Calculated properties

Measurements on TbScO3 (Pnma) find a band gap of 5.61 eV (film, ellipsometry). When TbScO3 (space group Pnma) is calculated with HSE06 hybrid DFT (remark: 4f levels left out), the theoretical lowest direct bandgap is 6.37 eV.
We ran r²SCANh on CeNiC2 (space group Amm2) and found that its shear modulus (isotropic average) is 86.9 GPa, its polycrystalline Young's modulus E is 216 GPa, its isotropic Poisson's ratio is 0.241, its c11 is 172 GPa, its c12 is 71.3 GPa and its c13 is 83.1 GPa.
We ran r²SCAN0 on K3YF6 (space group P21/c) and found that its V/N is 18.3 A^3/atom.
Experiment gives BaTiO3 (Pm-3m) a band gap of 3.41 eV (thermal gap from high-temperature equilibrium conductivity (above 600 C), conductivity minimum vs PO2). We ran B3LYP on cubic BaTiO3 (space group Pm-3m) and found that its theoretical lowest direct bandgap is 3.57 eV.
When Pd2Al (space group Pnma) is calculated with r²SCAN+D4, the cell parameter a is 5.399 Å, the b lattice parameter is 4.066 Å and the length of lattice vector c is 7.765 Å.
When L12 PdCu3 (space group Pm-3m) is calculated with DFT (PBEsol), the E_form is -0.10 eV atom⁻¹.
When Tl2Ba2CaCu2O8 (space group I4/mmm) is calculated with B3LYP (remark: in its own antiferromagnetic order), the net magnetic moment μ is 0.00 μB/atom.
When HfGeO4 (space group I4_1/a) is calculated with revTPSS, the c33 is 345 GPa, the c44 is 77.1 GPa and the c66 is 91.6 GPa.
We ran r2SCAN meta-GGA on trirutile ZnTa2O6 and found that its cell parameter a is 4.739 Å and its length of lattice vector c is 9.188 Å.
We ran DFT (PBE) on marcasite-type RuAs2 and found that its E_form is -0.38 eV atom⁻¹.
We ran PBE+U on Ag4V2O7 (space group Pbca) (remark: it relaxed far from the starting structure) and found that its V/N is 15.9 A^3/atom.
In the lab, Ag2MoO4 (Fd-3m) shows a highest zone-centre phonon of 872 cm⁻¹ (powder, 295 K, micro-Raman). We ran PBE0 on beta-Ag2MoO4 (remark: without LO-TO splitting) and found that its highest phonon wavenumber at q = 0 (without LO–TO splitting) is 918 cm-1.